Compound, Symmetry, Case, lab value, Method, Result
Cd4HgZnTe6, P3m1, -, -, r2SCAN meta-GGA, elastic constant C33 76.95 GPa; elastic constant C44 12.47 GPa; isotropic Poisson ratio (VRH) 0.340; longitudinal wave velocity of the polycrystalline aggregate 3.188 km/s; S-wave velocity of the polycrystalline material 1.571 km/s; Debye temperature (elastic) 162.2 K
Ru3Mo3Ni2, P4mm, on the lattice of W3Mo3Ni2, -, GGA-PBEsol, elastic constant C33 314.3 GPa; elastic constant C44 126.6 GPa; isotropic Poisson ratio (VRH) 0.274; longitudinal wave velocity of the polycrystalline aggregate 5.780 km/s; S-wave velocity of the polycrystalline material 3.224 km/s; Debye temperature (elastic) 441.3 K
VCoSi, R-3m, -, -, r2SCAN meta-GGA, elastic constant C33 311.3 GPa; elastic constant C44 113.6 GPa; isotropic Poisson ratio (VRH) 0.292; longitudinal wave velocity of the polycrystalline aggregate 7.448 km/s; S-wave velocity of the polycrystalline material 4.036 km/s; Debye temperature (elastic) 565.9 K
LiHg2GaTe4, I-4, -, -, GGA-PBEsol, elastic constant C33 46.76 GPa; elastic constant C44 16.34 GPa; isotropic Poisson ratio (VRH) 0.332; longitudinal wave velocity of the polycrystalline aggregate 2.847 km/s; S-wave velocity of the polycrystalline material 1.429 km/s; Debye temperature (elastic) 150.9 K
NaAg2InCl6, R3, -, -, GGA-PBEsol, elastic constant C33 39.95 GPa; elastic constant C44 7.90 GPa; isotropic Poisson ratio (VRH) 0.395; longitudinal wave velocity of the polycrystalline aggregate 3.373 km/s; S-wave velocity of the polycrystalline material 1.403 km/s; Debye temperature (elastic) 164.8 K
BiAsO4, I41/amd, -, -, GGA-PBEsol, elastic constant C33 282.1 GPa; elastic constant C44 34.53 GPa; optical transition energy (median) 6.816 eV; isotropic Poisson ratio (VRH) 0.362; longitudinal wave velocity of the polycrystalline aggregate 4.966 km/s; S-wave velocity of the polycrystalline material 2.311 km/s
YAgO2, P63/mmc, -, -, r2SCAN meta-GGA, elastic constant C33 268.9 GPa; elastic constant C44 8.85 GPa; isotropic Poisson ratio (VRH) 0.380
ScPd6Sn2, P-62m, -, -, GGA-PBEsol, elastic constant C33 166.0 GPa; elastic constant C44 43.02 GPa; isotropic Poisson ratio (VRH) 0.362; longitudinal wave velocity of the polycrystalline aggregate 4.514 km/s; S-wave velocity of the polycrystalline material 2.101 km/s; Debye temperature (elastic) 277.3 K
ordered ScP0.5As0.5, P63/mmc, -, -, r2SCAN meta-GGA, elastic constant C33 190.5 GPa; elastic constant C44 77.59 GPa; isotropic Poisson ratio (VRH) 0.224; longitudinal wave velocity of the polycrystalline aggregate 6.720 km/s; S-wave velocity of the polycrystalline material 4.010 km/s; Debye temperature (elastic) 487.4 K
CdTlSbS, R3m, -, -, GGA-PBEsol, elastic constant C33 73.61 GPa; elastic constant C44 13.00 GPa; isotropic Poisson ratio (VRH) 0.351; longitudinal wave velocity of the polycrystalline aggregate 3.153 km/s; S-wave velocity of the polycrystalline material 1.512 km/s; Debye temperature (elastic) 161.4 K
CsPtF6, R-3m, -, -, GGA-PBEsol, elastic constant C33 30.94 GPa; elastic constant C44 2.00 GPa; isotropic Poisson ratio (VRH) 0.350
ReMoP2, P63/mmc, -, -, HSE06 hybrid DFT, elastic constant C33 541.7 GPa; elastic constant C44 211.5 GPa; isotropic Poisson ratio (VRH) 0.266; longitudinal wave velocity of the polycrystalline aggregate 6.718 km/s; S-wave velocity of the polycrystalline material 3.795 km/s; Debye temperature (elastic) 521.9 K
TiV2AlC2, P63/mmc, -, -, GGA-PBEsol, elastic constant C33 354.8 GPa; elastic constant C44 167.3 GPa; isotropic Poisson ratio (VRH) 0.208; longitudinal wave velocity of the polycrystalline aggregate 8.866 km/s; S-wave velocity of the polycrystalline material 5.382 km/s; Debye temperature (elastic) 792.9 K
CaH2S2, P-3m1, -, -, r2SCAN+rVV10, elastic constant C33 26.33 GPa; elastic constant C44 11.44 GPa; isotropic Poisson ratio (VRH) 0.278
Nb2AlC, P63/mmc, in the Zr2AlC lattice, "Nb2AlC (P63/mmc): longitudinal speed of sound = 7.12 km/s (by ultrasonic pulse echo, on a polycrystal); unstrained Nb2AlC (211 MAX phase, P63/mmc): Debye temperature = 577 K (from elastic constants); unstrained Nb2AlC (P63/mmc): Poisson's ratio = 0.21, transverse speed of sound = 4.306 km/s (polycrystal, ultrasonic speeds of sound)", r2SCAN meta-GGA, elastic constant C33 140.8 GPa; elastic constant C44 78.55 GPa; isotropic Poisson ratio (VRH) 0.095; longitudinal wave velocity of the polycrystalline aggregate 5.554 km/s; S-wave velocity of the polycrystalline material 3.715 km/s; Debye temperature (elastic) 466.4 K
Sc2CrCo3, R-3m, -, -, GGA-PBEsol, elastic constant C33 313.8 GPa; elastic constant C44 48.70 GPa; isotropic Poisson ratio (VRH) 0.316; longitudinal wave velocity of the polycrystalline aggregate 6.397 km/s; S-wave velocity of the polycrystalline material 3.316 km/s; Debye temperature (elastic) 468.4 K
β-cristobalite-type germanium oxide, I-42d, -, "GeO2 (amorphous): Poisson's ratio = 0.192, longitudinal speed of sound = 3510 m/s; GeO2 (rutile, P42/mnm): transverse speed of sound = 4.9 km/s (298 K); GeO2 (tetragonal, P42/mnm): Debye temperature = 870 K", HSE06 hybrid DFT, elastic constant C33 56.87 GPa; elastic constant C44 20.26 GPa; isotropic Poisson ratio (VRH) 0.213; longitudinal wave velocity of the polycrystalline aggregate 4.004 km/s; S-wave velocity of the polycrystalline material 2.419 km/s; Debye temperature (elastic) 312.4 K
ordered VPtSe2.5Te1.5, P3m1, -, -, rVV10, elastic constant C33 40.73 GPa; elastic constant C44 17.43 GPa; largest local spin magnetic moment μ_spin 1.529 μB; isotropic Poisson ratio (VRH) 0.329
KInF3, R-3, -, -, r2SCAN meta-GGA, elastic constant C33 37.97 GPa; elastic constant C44 6.20 GPa; isotropic Poisson ratio (VRH) 0.389; longitudinal wave velocity of the polycrystalline aggregate 3.481 km/s; S-wave velocity of the polycrystalline material 1.482 km/s; Debye temperature (elastic) 188.7 K
K2ZrCl4Br2, I4/m, -, -, GGA-PBEsol, elastic constant C33 21.80 GPa; elastic constant C44 6.28 GPa; isotropic Poisson ratio (VRH) 0.282; longitudinal wave velocity of the polycrystalline aggregate 2.504 km/s; S-wave velocity of the polycrystalline material 1.378 km/s; Debye temperature (elastic) 148.3 K
CdI2-type hafnium(IV) selenide, -, -, -, rev-vdW-DF2, elastic constant C33 40.21 GPa; elastic constant C44 12.49 GPa; isotropic Poisson ratio (VRH) 0.208
HfZr2S2Se4, P3m1, -, -, rev-vdW-DF2, elastic constant C33 39.89 GPa; elastic constant C44 11.76 GPa; isotropic Poisson ratio (VRH) 0.215
Sc3ZrAu2, P4/mmm, -, -, GGA-PBEsol, elastic constant C33 120.3 GPa; elastic constant C44 58.68 GPa; isotropic Poisson ratio (VRH) 0.309; longitudinal wave velocity of the polycrystalline aggregate 4.219 km/s; S-wave velocity of the polycrystalline material 2.219 km/s; Debye temperature (elastic) 271.6 K
1T-ZrS2, P-3m1, -, -, DFT-LDA, elastic constant C33 55.08 GPa; elastic constant C44 14.83 GPa; isotropic Poisson ratio (VRH) 0.218